formula & symmetry & theory & result & lab value \\
\hline
rock-salt MgS & - & HSE06 hybrid DFT & formation energy -1.59 eV per atom & formation enthalpy = -1.8 eV/atom (niningerite, 298.15 K) \\
Cd4As2Br3 & Pa-3 & HSEsol & formation energy -0.58 eV per atom & - \\
Cs2Ge3MgSe8 & P212121 & BEEF-vdW & lattice constant a 7.880 Å; lattice constant b 13.698 Å; lattice constant c 18.233 Å & a = 7.663, b = 12.724, c = 17.772 Å (293 K, diffraction, on the paper's own axes) \\
CoO6Sb2 & P42/mnm & HSE06 hybrid DFT & lattice constant a 4.667 Å; lattice constant c 9.282 Å & a = 4.649, c = 9.276 Å (powder, neutron diffraction) \\